Task: estimate the r2SCAN result for Ba2 O6 Pd1 Te1 (I4/m).
Answer: calculated density 6.91 g/cm³, formation energy with respect to competing phases 42 meV atom⁻¹ and cohesive energy Ec 4.66 eV per atom

Q: What does r2SCAN+U give for the barium manganese fluoride Ba2MnF7 (C2/c)?
A: The computed band gap is 2.39 eV.

Q: What does r2SCAN give for the vanadium sulfide VS (P63/mmc)?
A: The V/N is 15.7 Å³/atom.
Experiment gives it a volume of 14.21 Å³/atom (diffraction).

Q: What does r2SCAN+rVV10 give for LiYZrON2 (Imm2)?
A: The V/N is 12.7 Å³/atom.